wurtzite magnesium selenide in P6₃mc, +1.5% strain along [112̄0], no Poisson relaxation / GLLB-SC / calculated electronic band gap: 4.91 eV; vs observed: unstrained MgSe (zinc blende, F-43m): band gap = 4.05 eV (300 K)
Na2LaBiTeS3 in Pm, -0.5% uniaxial strain along [001] / HSE06 / calculated electronic band gap: 2.46 eV
HfPt₂Se₆ in R3̄, lattice fixed to that of HfPt₂S₆ / HSE06+D3(BJ) / calculated electronic band gap: 0.59 eV
PtRu3 in Pm-3m / mBEEF / calculated electronic band gap: 0.00 eV
SiC in Imm2, at 4 GPa / GFN1-xTB (tight binding) / calculated electronic band gap: 1.08 eV; vs observed: SiC (4H, P63mc): band gap = 3.28 eV (p-type)
Ni2As in Immm / HSEsol / calculated electronic band gap: 0.00 eV
ZnTe (zinc telluride) in P6₃mc / evGW0@r2SCAN / calculated electronic band gap: 2.54 eV; vs observed: ZnTe (zincblende, F-43m): band gap = 2.3 eV
BaWP₃ in C2/m / TASK / calculated electronic band gap: 0.00 eV
BaTiV₂O₈ in P3̄m1 / HSE06 / calculated electronic band gap: 3.83 eV
BaSrSe₂O₆ in R3̄, uniaxial [11̄00] strain of +1.5% / r2SCAN+D3(BJ)-ATM / calculated electronic band gap: 4.70 eV
MgTa₂C in P6₃/mmc / sX-LDA / calculated electronic band gap: 0.00 eV
SrPt₃In₂ in P6/mmm, lattice fixed to that of SrPt₃Al₂ / HISS / calculated electronic band gap: 0.00 eV
ilmenite-type magnesium metagermanate / HSE06 / calculated electronic band gap: 6.01 eV; vs observed: MgGeO3 (Pbca): optical gap = 5.68 eV (polycrystal, 295 K, diffuse reflectance)
CdZn₂S₃ in I4̄m2, (001)-plane biaxial strain: +3%, cell clamped out of plane / DSH / calculated electronic band gap: 3.02 eV
In₄HgSeTe₂ in P2/m / HSE06 / calculated electronic band gap: 0.00 eV
Ti4Ta4SiGe3 in Amm2, -2.4% biaxial strain in the (100) plane / r2SCAN / calculated electronic band gap: 0.00 eV